Simulation summary

compound	space group	system	experiment	method	remark	atomic volume [Å³/atom]
molybdenum sulfide MoS3	Imma	-	-	hybrid DFT (HSE06)	-	19.0
tantalum selenide Ta2Se3	P21/m	-	-	DFT (r2SCAN)	-	20.3
Na2BeGeSe3S	P1	-0.75% biaxial strain in the (001) plane	-	DFT (r2SCAN)	-	23.0
trigonal Se	P3121	+4.5% biaxial strain in the (0001) plane	unstrained Se (P3121): volume = 26.10 Å³/atom (diffraction)	DFT (LDA)	doubtful: it relaxed to a cell whose proportions differ from the given one's by over 8%	24.3
titanium antimonide TiSb2	I4/mmm	-	TiSb2 (I4/mcm): volume = 21.51 Å³/atom (293 K, diffraction)	MS1	-	21.0
Ni-Cu-Sn compound NiCu4Sn	F-43m	-	-	hybrid DFT (HSE06)	-	13.4
KNbO3	P4mm	-3% uniaxial strain along [001]	unstrained KNbO3 (P4mm): volume = 12.98 Å³/atom (diffraction)	DFT (r2SCAN)	-	12.7
ordered Sc0.5In0.5N	R3m	-0.5% biaxial strain in the (0001) plane	-	DFT (PBEsol)	-	14.7
TeOF2	P1	-	TeOF2 (P21): volume = 15.07 Å³/atom (diffraction)	PET-OMat-S+D3(BJ) (machine-learned potential)	-	16.4
ordered ZrTaSi0.75Ge0.25	Amm2	-	-	PET-MAD-S 1.6 (machine-learned potential)	-	18.3
B-Ta2O5	-	-0.5% biaxial strain in the (001) plane	unstrained Ta2O5 (Pmmm): volume = 12.73 Å³/atom (diffraction)	r2SCAN+SOC	-	11.9
cerium nickel oxide Ce3Ni2O6	I4/mmm	-	-	MACE-MPA-0 (machine-learned potential)	-	13.3
yttrium titanium oxide YTiO	P4/nmm	-	-	rVV10	-	15.7
TaRh2Cu	Fm-3m	-	-	optB86b-vdW	-	14.2
Sr-Pt-Sn compound SrPtSn	P4/nmm	-	SrPtSn (Pnma): volume = 23.97 Å³/atom (diffraction)	DFT (LDA)	-	25.4
TaPt	P4/nmm	-	-	DFT (PBEsol)	-	16.4
GaTaO4	Cmmm	-	-	HISS	-	10.7
ordered NbW0.5Mo0.5	Pmmm	-	-	PET-OMAD-S (machine-learned potential)	-	16.4
Si5GeSn4	I-4m2	at 8 GPa	-	DFT (PBEsol)	-	23.3
ordered Ta1.5Nb0.5Re	P4/mmm	-	-	hybrid DFT (HSE06)	-	16.7
W2CrSe4Te2	P3m1	-	-	rVV10	not the ground state; doubtful	23.1
Ca-Al-Bi compound CaAl2Bi2	R-3m	-	-	DFT (r2SCAN)	-	30.4
Y2CSe	R-3m	-	-	hybrid DFT (HSE06)	-	20.1
Ba-Ca-Zn compound BaCa2Zn	P4/mmm	-	-	DFT (PBEsol)	-	35.2